DFT results

formula & space group & system & measured & theory & BSE refractive index at 589 nm \\
\hline
Ba2TiPbO6 & Fm-3m & - & - & HSE06+BSE & 2.459 \\
NaCl-type SrO & - & biaxially strained by +2.4% in the (110) plane & unstrained SrO (rock-salt, Fm-3m): refractive index 1.88 (at 535 nm) & HSE06+BSE & 2.083 \\
FrKI2 (francium potassium iodide) & R-3m, rhombohedral & - & - & HSE06+BSE & 1.935 \\
Mg2AsN3 & Cmc2_1, orthorhombic & with the lattice vectors of Mg2SbN3 & - & G0W0+BSE & 2.279 \\
NaCl-type BaO & - & - & refractive index 1.98 (rock-salt, at 589 nm) & HSE06+BSE & 2.159 \\
GaAlN2 & R3m & at 4 GPa & - & G0W0+BSE & 2.256 \\
GaAl2N3 (gallium aluminum nitride) & P-3m1, trigonal & - & GaAl2N3 (alloy, P63mc): refractive index 2.174 (film, in the basal plane, prism coupling at 632.8 nm) & HSE06+BSE & 2.497 \\
Ca2SSe & R-3m & -1.5% uniaxial strain along [0001] & - & HSE06+BSE & 2.493 \\
HfO2 (hafnium oxide) & P4_2/nmc, tetragonal & - & HfO2 (phase not stated): refractive index 1.95 (infrared) & HSE06+BSE & 2.223 \\
ScInO3 (scandium indium oxide) & R-3, rhombohedral & - & - & G0W0+BSE & 2.124 \\
SiSnO4 & P2_1/c, monoclinic & - & - & HSE06+BSE & 1.944 \\
MgCdZn2Se4 (magnesium cadmium zinc selenide) & P-42m, tetragonal & - & - & G0W0+BSE & 2.613 \\
HfSn2GeO8 & P2/m & - & - & HSE06+BSE & 2.051 \\
AlN (aluminum nitride) & R3m, rhombohedral & - & AlN (P63mc): refractive index 2.15 (infrared) & HSE06+BSE & 2.170 \\
InGaZnO4 (indium gallium zinc oxide) & R3m, rhombohedral & under 10 GPa pressure & - & G0W0+BSE & 1.973 \\
CsK2Cl3 (cesium potassium chloride) & P-3m1, trigonal & - & - & HSE06+BSE & 1.721 \\
ScAlN2 (scandium aluminum nitride) & Pmc2_1, orthorhombic & - & - & HSE06+BSE & 2.490 \\
wurtsalt ZnZrN2 & - & biaxially strained by -1.5% in the (0001) plane & - & HSE06+BSE & 3.027 \\
Li2Al2SSe3 & C2, monoclinic & - & - & HSE06+BSE & 2.408 \\
Li2ClBr & R-3m, rhombohedral & - & - & HSE06+BSE & 1.967 \\
Li6SbO5I & F-43m, cubic & with the lattice vectors of Li6PO5I & - & HSE06+BSE & 2.017 \\
Sr3Sc2O5S & P4/mmm & +2.25% biaxial strain in the (001) plane, other dimensions held & - & HSE06+BSE & 2.281 \\
AlB2N3 & Imm2, orthorhombic & (010) biaxial strain, ε∥ = +2%, ε⊥ = 0 & - & HSE06+BSE & 2.218 \\
Li2Ga2Se3Te & C2, monoclinic & - & - & HSE06+BSE & 2.838 \\
zinc-blende GaN & - & +3% shear, axes [110] and [001] & unstrained GaN (sphalerite, F-43m): refractive index 2.3 (298 K, average between LO phonon and gap (n infinity)) & HSE06+BSE & 2.550 \\
2H-SiC & - & +2.4% axial strain in the [1-100] direction & unstrained SiC (2H, P63mc): refractive index 2.6686 (at 500 nm) & G0W0+BSE & 2.733 \\
HfZrGe2O8 & I-4m2, tetragonal & biaxially strained by -0.8% in the (100) plane & - & HSE06+BSE & 2.072 \\
LiMgGaO3 (lithium magnesium gallium oxide) & Imm2, orthorhombic & - & - & HSE06+BSE & 1.957 \\
thortveitite-type In2Si2O7 & - & - & - & HSE06+BSE & 1.822 \\
GaAl3N4 (gallium aluminum nitride) & P-43m, cubic & biaxially strained by -1.5% in the (111) plane & - & HSE06+BSE & 2.256 \\
BaSr2S3 (barium strontium sulfide) & P-3m1, trigonal & - & - & HSE06+BSE & 2.387 \\
cubic CsTaO3 & - & - & - & HSE06+BSE & 2.646 \\